{"formula": "AuCuPd", "sg": "P2/m, monoclinic", "case": "+3.6% shear strain between [100] and [010]", "xc": "PBE", "N(EF) [states/eV per atom]": 0.319}
{"formula": "MgO", "sg": "Fm-3m, cubic", "case": "-2.4% uniaxial strain along [111], other dimensions held", "xc": "LDA", "remark": "without LO-TO splitting", "highest Γ-point phonon frequency [cm-1]": 440, "experiment": "unstrained MgO (rocksalt, Fm-3m): highest zone-centre phonon = 396 cm⁻¹ (single crystal, 300 K, infrared spectroscopic ellipsometry)"}
{"formula": "Sc2Ga3Al3N8", "sg": "Pm", "xc": "PBEsol", "theoretical density [g/cm^3]": 4.359, "avg. NN distance rNN [Å]": 1.932, "a-axis lattice constant [Å]": 5.584, "b [Å]": 3.225, "unit-cell parameter c [Å]": 10.41, "β (conventional cell) [deg]": 90.00}
{"formula": "HfTi3Si3Ge", "sg": "Pm, monoclinic", "xc": "PET-OMAD-S (machine-learned potential)", "remark": "without LO-TO splitting", "highest Γ-point phonon frequency [cm-1]": 438}
{"formula": "Zn2BiCo3O8", "sg": "R-3m, rhombohedral", "xc": "r2SCAN", "highest spin moment of any atom [μB]": 2.840}
{"formula": "LiNbO3", "sg": "C2/m, monoclinic", "case": "-0.5% uniaxial strain along [010]", "xc": "PBEsol", "a-axis lattice constant [Å]": 5.036, "b [Å]": 9.582, "unit-cell parameter c [Å]": 5.051, "theoretical density [g/cm^3]": 4.117, "avg. NN distance rNN [Å]": 1.968, "minimum first-shell coordination distance d_min of Li [Å]": 2.035, "experiment": "unstrained LiNbO3 (R3c): density = 4.635 g/cm³ (single crystal, near-stoichiometric composition)"}
{"formula": "RuNi3Si8", "sg": "Cmmm", "xc": "PBEsol", "density of electronic states g(E) within roughly 0.4 eV on either side of the Fermi level [states/eV per atom]": 0.239}
{"formula": "beta-Ge3N4", "sg": "P6_3/m, hexagonal", "case": "-1.6% uniaxial strain along [0001]", "xc": "r2SCAN", "strain energy per atom [meV atom⁻¹]": 4.021, "uniaxial stress (tension positive) [GPa]": -6.609}
{"formula": "Se", "sg": "P3121", "case": "at 1.5 GPa", "xc": "PBE+D3", "remark": "without LO-TO splitting", "highest Γ-point phonon frequency [cm-1]": 203, "experiment": "Se (trigonal, P3121) at ambient pressure: highest zone-centre phonon = 237 cm⁻¹ (A1 mode, Raman scattering)"}
{"formula": "Yb", "sg": "Fm-3m, cubic", "xc": "PBEsol", "density of electronic states g(E) within roughly 0.2 eV on either side of the Fermi level [states/eV per atom]": 2.629, "Fermi velocity averaged over the Fermi surface [10⁵ m/s]": 1.177}
{"formula": "SiBiI", "sg": "P3m1, trigonal", "xc": "rev-vdW-DF2", "density of electronic states g(E) within roughly 0.2 eV on either side of the Fermi level [states/eV per atom]": 0.582, "Fermi velocity averaged over the Fermi surface [10⁵ m/s]": 5.468}
{"formula": "lithium formate monohydrate (LiCH3O3)", "xc": "r2SCAN+D4", "atomic volume [Å³/atom]": 9.3}
{"formula": "YHF", "sg": "F-43m", "case": "at 4 GPa", "xc": "LDA", "calculated band gap Eg [eV]": 0.00}
{"formula": "Ti3GeO8", "sg": "Cmmm", "xc": "MACE-MPA-0+D3(BJ) (machine-learned potential)", "atomic volume [Å³/atom]": 10.2}
{"formula": "CdInNH2", "sg": "P-6m2", "xc": "TPSS", "remark": "doubtful: it includes the strain energy of another functional's geometry", "formation energy from the elements [eV/atom]": 0.80}
{"formula": "Tl2NiSi2O6", "sg": "Fdd2, orthorhombic", "xc": "PBE+U", "net magnetization [Bohr magnetons per atom]": 0.18}
{"formula": "rock-salt SnTe", "sg": "Fm-3m, cubic", "xc": "LDA", "G_VRH [GPa]": 33.48, "Hill-averaged Young's modulus [GPa]": 81.83, "νH": 0.222, "vL (polycrystal) [km s⁻¹]": 3.741, "transverse acoustic velocity vT in polycrystalline form [km s⁻¹]": 2.236, "Debye temperature (elastic) [K]": 235.7, "experiment": "shear modulus = 19.7 GPa (ultrasonic pulse echo), Young's modulus = 51.2 GPa (ultrasonic pulse echo), Poisson's ratio = 0.267 (isotropic average of measured elastic constants), longitudinal speed of sound = 3.005 km/s, transverse speed of sound = 1838 m/s, Debye temperature = 175 K (cubic NaCl, calorimetric, 3-D Debye fit to heat capacity, 50 K to room temperature)"}
{"formula": "AlB3N4", "sg": "P3m1", "xc": "HSE06", "calculated band gap Eg [eV]": 4.87}
{"formula": "rock-salt InTe", "case": "-3% uniaxial strain along [001]", "xc": "PBEsol", "remark": "without LO-TO splitting", "highest Γ-point phonon frequency [cm-1]": 125}
{"formula": "AgGaSSe", "sg": "Cc, monoclinic", "xc": "mBJ", "harmonic average of the effective mass of holes over crystal directions [m_0]": 0.581}
{"formula": "ilmenite-type MgGeO3", "sg": "R-3, rhombohedral", "xc": "RPBE", "remark": "doubtful: it includes the strain energy of another functional's geometry", "energy relative to the C2/c phase [meV atom⁻¹]": 5.93}
{"formula": "Mg4ZnS2Te3", "sg": "Cm", "case": "on the lattice of Cd4ZnS2Te3", "xc": "PBE", "harmonic average of the effective mass of holes over crystal directions [m_0]": 0.371}
{"formula": "HfZrSSe3", "sg": "P3m1, trigonal", "xc": "GW (G0W0@PBE)", "calculated lowest direct bandgap [eV]": 1.672}
{"formula": "Ir3Cu5", "sg": "Cmm2", "xc": "PBE", "density of electronic states g(E) within roughly 0.2 eV on either side of the Fermi level [states/eV per atom]": 0.697}